Computed values

According to DFT (LDA), Al₇Pt₃ (space group Im-3m) (remark: doubtful) has an average DOS within approximately ±0.4 eV of the Fermi level of 0.258 states/eV per atom.

At the PET-MAD-S 1.6 (machine-learned potential) level, Br₂CsTl (space group P-3m1) shows a Voigt–Reuss–Hill shear modulus of 5.53 GPa, an E_Hill of 14.79 GPa, an elastic stiffness c11 of 18.43 GPa, an elastic stiffness c12 of 12.26 GPa, an elastic stiffness c13 of 12.60 GPa and an elastic stiffness c33 of 25.95 GPa.

According to DFT-PBEsol, Al₄CHf₈N₃ (space group P-3m1) ((0001) biaxial strain, ε_∥ = +4.5%, ε_⊥ = 0) has an average nearest-neighbor distance of 2.461 Å, a shortest Hf–neighbor distance in the first coordination shell of 2.271 Å and a longest Hf–neighbour distance in the first coordination sphere of 2.286 Å.

According to DFT-PBE, yttrium niobate (space group Cmmm) has an electron effective mass of 0.89 m₀.

According to DFT-PBE, monoclinic zirconia (+3.6% shear deformation between [010] and [001]) (remark: doubtful: the differences between the cells may be largely numerical noise or rounding) has a harmonic mean of the directional hole effective masses of 2.622 m₀.

According to DFT-PBE, H₂KO₃PS (space group Cm) ((100) biaxial strain, ε_∥ = +3%, ε_⊥ = 0) has an electron effective mass of 0.46 m₀.

According to LAK, cesium telluride (space group P6₃/mmc) has a computed band gap of 2.36 eV. Measurements on Cs2Te (Pnma) find a band gap of 3.3 eV.

According to DFT-PBEsol, Mg₃Se₄Zn (space group C2/m) (remark: without LO-TO splitting) has a maximum zone-center phonon frequency (no LO-TO splitting) of 303 cm-1.

According to DFT-PBE, HZO (space group I-4m2) has a cell length a of 4.018 Å, a c-axis length of 10.68 Å, a ρ of 6.428 g/cc and an average nearest-neighbor distance of 2.075 Å.

At the HSE06@PBE level, a sheet of Al4TeSe2S (+6% biaxial strain in its plane) (remark: doubtful) shows a conduction band minimum below the vacuum level of 3.89 eV.

At the DFT-r2SCAN level, cubic lanthanum titanium trioxide shows an average DOS within approximately ±0.2 eV of the Fermi level of 0.410 states/eV per atom.

At the DFT-PBEsol level, Al₂LaLuO₆ (space group I-42m) (ε_[110] = -2%, uniaxial) shows an electron effective mass of 0.71 m₀.

According to SCAN, CoRh (space group P-6m2) has an average DOS within approximately ±0.2 eV of the Fermi level of 0.771 states/eV per atom, a ⟨v_F⟩ of 4.607 10⁵ m/s, a near-E_F spin polarization of -47.57 % and a maximum spin magnetic moment on a single atom of 2.113 μ_B.

At the PBE+D3(BJ) level, BeZnSeTe (space group Pmm2) (+3.6% biaxial strain in the (100) plane) shows a lowest optical phonon frequency at Γ (imaginary shown as negative) of 45.99 cm-1.

According to PET-OMat-S (machine-learned potential), InGaAlN3 (space group Imm2) (+2.4% biaxial strain in the (001) plane) has a volume of 12.9 Å3/atom.

At the DFT-PBE level, molybdenum phosphide (space group Fm-3m) shows a computed band gap of 0.00 eV. In the lab, MoP (P-6m2) shows a band gap of 0 eV (a metal, no gap).

According to DFT-r2SCAN, Ge₂Sb₂Se₅ (space group Cm) has a computed minimum direct band gap of 0.280 eV.

According to DFT-PBEsol, CuH₃K (space group I4/mcm) (+2.4% strain along [110], no Poisson relaxation) (remark: doubtful: the cells may differ in a second way, such as a distortion that only some of them made, so their differences needn't come from the stated change; without LO-TO splitting) has a maximum zone-center phonon frequency (no LO-TO splitting) of 1518 cm-1.

According to DFT-r2SCAN, Al₄O₅ (space group Cmcm) has a formation energy from the elements of -2.79 eV atom⁻¹.

According to DFT-r2SCAN, K₂NbO₆Ta (space group R3m) (biaxially strained by +1.5% in the (0001) plane) (remark: doubtful) has a harmonic mean of the directional hole effective masses of 1.648 m₀.

According to DFT-PBE, VMnAs (space group P4/nmm) (+1.5% biaxial strain in the (100) plane) (remark: doubtful: the cells may differ in a second way, such as a distortion that only some of them made, so their differences needn't come from the stated change) has a net spin moment of 0.76 μ_B/atom.

According to DFT-r2SCAN, AlSnTe2 (space group P4/mmm) (on the lattice of InSnTe2) has an average nearest-neighbor distance of 3.141 Å and a ⟨d_NN⟩ (Al site, 6-fold coordination) of 3.152 Å.

At the mBJ level, GaIn₂O₆Y (space group R3) shows a computed minimum direct band gap of 4.269 eV.

At the DFT-r2SCAN level, O₈SiSn₃ (space group P2/m) (under 5 GPa pressure) shows a cell length a of 4.559 Å, a lattice parameter b of 3.078 Å, a c-axis length of 9.223 Å, a ρ of 6.574 g/cc, an average nearest-neighbor distance of 1.928 Å and a shortest Si–neighbor distance in the first coordination shell of 1.721 Å.

According to PBE+D3(BJ), 3R-molybdenum diselenide (biaxially strained by +2% in the (0001) plane) has a lowest optical phonon frequency at Γ (imaginary shown as negative) of 166.0 cm-1, an orientationally averaged electronic relative permittivity ε_r,∞ of 15.16 and a direction-averaged n(0) of 3.894. Experiment gives unstrained MoSe2 (2H, P63/mmc) an electronic permittivity of 17.1 (in the basal plane, infrared reflectivity) and a refractive index of 4.93 (at 590 nm, Kramers-Kronig reflectivity).

At the MACE-MPA-0 (machine-learned potential) level, a sheet of MoReS₄ (biaxial in-plane strain ε = -1.5%) shows a strain energy E_s of 8.772 meV atom⁻¹ and an average in-plane stress σ_2D (+ tensile, − compressive) of -3.176 N/m.

At the DFT (LDA) level, AuIn₄Sb₅ (space group Cm) shows an average DOS within approximately ±0.2 eV of the Fermi level of 0.348 states/eV per atom.

According to DFT-r2SCAN, CSi₇ (space group Pm) has a volume of 17.3 Å3/atom.

According to PET-MAD-S 1.6 (machine-learned potential), Zr2Si3C5 (space group R3m) has a volume of 12.8 Å3/atom.

At the MACE-MPA-0 (machine-learned potential) level, CCdSeSi (space group P3m1) (remark: without LO-TO splitting) shows a maximum zone-center phonon frequency (no LO-TO splitting) of 710 cm-1.

At the rigid-ion Morse (force field) level, rutile tin dioxide (remark: without LO-TO splitting) shows a maximum zone-center phonon frequency (no LO-TO splitting) of 857 cm-1. Measurements on it find a highest zone-centre phonon of 779.2 cm⁻¹ (rutile, powder, Raman).

According to PET-OMat-S (machine-learned potential), CoMnSb (space group I-4m2) (remark: not the ground state) has a volume of 16.4 Å3/atom.